We ran HSEsol on tantalum molybdenum gallium carbide (Ta₃MoGa₂C₂) (space group P3m1, no. 156) and found that its mean density of states in a window of roughly ±0.4 eV centred on EF is 0.308 states/eV per atom. We ran DFT (r2SCAN) on intermetallic TaAg₂ (space group P6/mmm, no. 191) and found that its mean density of states in a window of roughly ±0.4 eV centred on EF is 0.327 states/eV per atom. In the lab, AgInS2 (Pna21) shows a band gap of 1.96 eV (orthorhombic, single crystal). When silver indium sulfide (AgInS₂) (space group Pna2₁, no. 33) is calculated with HSE12s, the calculated bandgap is 1.82 eV. When the (010) surface of Nb3MoRu2 (space group Cmmm) (13.4 Å film) is calculated with hybrid DFT (HSE06), the mean density of states in a window of roughly ±0.2 eV centred on EF is 0.532 states/eV per atom. We ran hybrid DFT (HSE06) on neutral antisite Ti on the Al sublattice (Ti_Al) in barium aluminum titanium oxide (BaAl₂Ti₂O₈) (space group P3̄, no. 147) (periodic cell with 26 atoms) and found that its calculated largest energy gap near the Fermi level is 4.825 eV, its calculated occupied-unoccupied gap is 0.372 eV, its total magnetization of the cell is 1 μB and its maximum spin magnetic moment on a single atom is 0.608 μB. Experiment gives Ti3Sb (Pm-3n) a band gap of 0 eV (a metal, no gap). When Ti3Sb (space group Pm-3m) is calculated with SG4, the calculated bandgap is 0.00 eV. We ran DFT (r2SCAN) on a Ga atom occupying an Au lattice site (Ga_Au) (next to 2 Au and 10 Cu) in intermetallic Au₃Cu₁₃ (space group Amm2, no. 38) (1 in every 6 substituted) and found that its energy of substitution is -0.40 eV. When zinc nickel oxide (Zn₃NiO₄) (space group Cmmm, no. 65) is calculated with DFT (r2SCAN) (remark: not the ground state), the formation energy is -1.43 eV atom⁻¹. When a (001) film of intermetallic Pd₄Ni (approx. thickness: 9 Å, orientation: {100} (parent cubic basis), substitution: Pt for outermost Pd) is calculated with SCAN+rVV10, the E_vac − EF is 5.98 eV. When a vanadium atom occupying a Cr lattice site in AgCr₂H₄O₁₀Sc (space group P1̄, no. 2) (1 in every 6 substituted) is calculated with DFT (r2SCAN), the a-axis lattice constant is 5.579 Å, the b-axis lattice constant is 5.972 Å, the lattice parameter c is 7.319 Å, the ⟨d⟩ from the doped site to its 4 NNs is 1.715 Å and the per-atom volume change ΔV/V0 is -1.001 %. We ran DFT (r2SCAN) on a neutral missing O atom (v_O) in lanthanum yttrium oxide (La₂Y₂O) (space group P4/mmm, no. 123) (periodic cell with 30 atoms) and found that its mean density of states in a window of roughly ±0.4 eV centred on EF is 0.997 states/eV per atom. We ran AM05 on a Bi atom occupying a Sn lattice site (Bi_Sn) (next to 3 Ni and 3 Pd) in intermetallic PdAuNiSn₂ (space group P3m1, no. 156) (1 in every 12 substituted) (remark: doubtful: it includes the strain energy of another functional's geometry) and found that its energy of substitution is 1.02 eV. We ran DFT (r2SCAN) on an O atom occupying a S lattice site (O_S) in Ag₂In₂SSe₃ (space group C2, no. 5) (1 in every 4 substituted) and found that its energy of substitution is -0.52 eV. When SnS (Pnma) is measured, the ionisation energy is 4.71 eV (single crystal, 300 K, XPS). When the (110) facet of tin sulfide (SnS) (space group I4/m, no. 87) (film 11.8 angstroms in thickness) is calculated with DFT-LDA, the ionization energy is 5.49 eV. We ran DFT-LDA on hafnium tantalum titanium selenide (HfTa₂TiSe₈) (space group Cm, no. 8) and found that its mean density of states in a window of roughly ±0.4 eV centred on EF is 0.432 states/eV per atom. We ran PBEsol+DMFT on L12 Co₃Cr and found that its largest screened d-shell local moment in the paramagnetic phase is 0.815 μB, its maximum equal-time d-shell moment is 2.257 μB and its m*/m_band is 1.749. When In2ZrTe3 (space group C2/m) is calculated with PET-OMat-S (machine-learned potential), the V/N is 32.3 Å3/atom. We ran HSE12 on a Ta atom occupying a Nb lattice site (Ta_Nb) (site 2 of 2) in titanium hafnium niobium carbide (Ti₂HfNb₂C₅) (space group R3m, no. 160) (1 in every 8 substituted) and found that its mean density of states in a window of roughly ±0.4 eV centred on EF is 0.183 states/eV per atom. When a neutral native Ge interstitial (Geᵢ) in C₄Ge₃Si (space group P6̄m2, no. 187) (supercell size: 32 atoms, reference: pure elements) is calculated with rVV10 (remark: doubtful), the formation energy E_f is 1.69 eV. When copper molybdenum selenide (Cu₂MoSe₄) (space group I4̄2m, no. 121) is calculated with DFT-LDA, the mh* (harmonic average over directions) is 0.691 mₑ. We ran Stillinger-Weber (force field) on the (112̄0) facet of Cd₂Se₃TeZn₂ (space group R3m, no. 160) (film 10.5 angstroms in thickness) and found that its surface energy γ is 0.77 J/m2. When GeO₈SiSnZr (space group Pm, no. 6) is calculated with DFT (r2SCAN) (remark: doubtful: the cell and its end members may not have kept one structure), the mixing energy relative to Sn₂GeSiO₈ and Zr₂GeSiO₈ in the P2/m structure is 0.022 meV/atom. When W3Mo2S7Se3 (space group Cm) is calculated with r2SCAN+D3(BJ), the CBM effective mass is 0.63 mₑ. We ran DFT (PBEsol) on the (010) facet of Al₂As₂GaSb (space group Imm2, no. 44) (film 12.4 angstroms in thickness) and found that its surface energy γ is 0.82 J/m2.